{"compound": "Al₃Rh₂Mn", "space_group": "P4/mmm, #123", "method": "BLYP", "remark": "doubtful: it includes the strain energy of another functional's geometry", "energy of formation [eV/atom]": -0.7}
{"compound": "AlZn₄Ti₅", "space_group": "P4/mmm, #123", "method": "LDA", "density of states within about 0.2 eV of the Fermi level [states/eV per atom]": 1.120, "largest spin moment on one atom [μB]": 0.000}
{"compound": "ThMn12", "space_group": "I4/mmm", "method": "PBEsol", "density of states within about 0.4 eV of the Fermi level [states/eV per atom]": 1.422, "spin polarisation near the Fermi level [%]": -4.30, "largest spin moment on one atom [μB]": 1.066}
{"compound": "CuAg₃Co₃ (112̄0)", "space_group": "R3m, #160", "system": "6.7-Å-thick slab", "method": "LDA", "work function [eV]": 4.4}
{"compound": "AlAuTa₂", "system": "slab cut parallel to the (110) plane, approx. thickness 8 Å, Sn instead of the outermost Al", "method": "PBEsol", "density of states within about 0.2 eV of the Fermi level [states/eV per atom]": 0.579}
{"compound": "Zn₂AgAu₂Sr (112̄0)", "space_group": "P3̄m1, #164", "system": "8.9-Å-thick slab", "method": "HSE06", "remark": "doubtful: it includes the strain energy of another functional's geometry", "surface energy [J/m2]": 0.8}
{"compound": "copper aluminium ditelluride", "space_group": "P3m1, #156", "method": "r2SCAN", "lattice constant a [Å]": 4.263, "lattice constant c [Å]": 7.017, "density [g/cm³]": 5.198, "mean distance to the nearest neighbour [Å]": 2.570, "mean distance from Al to its 4 nearest neighbours [Å]": 2.683, "observed": "CuAlTe2 (chalcopyrite, I-42d): density = 5.5 g/cm³"}
{"compound": "LaMg₈Sb₆ (112̄0)", "space_group": "R3̄, #148", "system": "8.1-Å-thick slab", "method": "WC", "density of states within about 0.2 eV of the Fermi level [states/eV per atom]": 0.289}
{"compound": "orthorhombic TiYO₃", "method": "r2SCAN", "largest spin moment on one atom [μB]": 0.713, "observed": "ordered moment = 0.753 μB (for Ti, 2 K, neutron powder diffraction)"}
{"compound": "Al₄Ga₃Ba", "space_group": "P4/mmm, #123", "system": "neutral hydrogen interstitial (Hᵢ), supercell size: 32 atoms", "method": "r2SCAN+SOC", "density of states within about 0.4 eV of the Fermi level [states/eV per atom]": 0.217}
{"compound": "barium manganese tetrafluoride (010)", "space_group": "Cmc2₁, #36", "system": "22.6-Å-thick slab", "method": "HSE06", "remark": "not the ground state", "electron affinity [eV]": 1.3}
{"compound": "weberite-type Na₂Te₂O₇", "system": "silver on the sodium site (AgNa) (site 1 of 2), on 1 of 8 sublattice sites", "method": "r2SCAN", "lattice constant a [Å]": 7.266, "lattice constant b [Å]": 10.16, "lattice constant c [Å]": 7.462, "mean distance from the doped site to its 8 nearest neighbours [Å]": 2.564, "change in volume per atom [%]": 0.581}
{"compound": "ZnRu₄V₃ (112̄0)", "space_group": "R3̄m, #166", "system": "10.5-Å-thick slab", "method": "WC", "work function [eV]": 4.5}
{"compound": "Ti5CrN6", "space_group": "C2/m", "system": "(010) surface, 13.3 Å film", "method": "r2SCAN", "remark": "not the ground state", "density of states within about 0.2 eV of the Fermi level [states/eV per atom]": 0.374, "spin polarisation near the Fermi level [%]": 1.86, "largest spin moment on one atom [μB]": 2.332}
{"compound": "SnAg₂RaSe₄ (010)", "space_group": "I222, #23", "system": "11.3-Å-thick slab", "method": "HISS", "ionization energy [eV]": 6.2}
{"compound": "Fe2Pt2Pd5", "space_group": "C2/m", "method": "PBEsol", "energy of formation [eV/atom]": -0.1}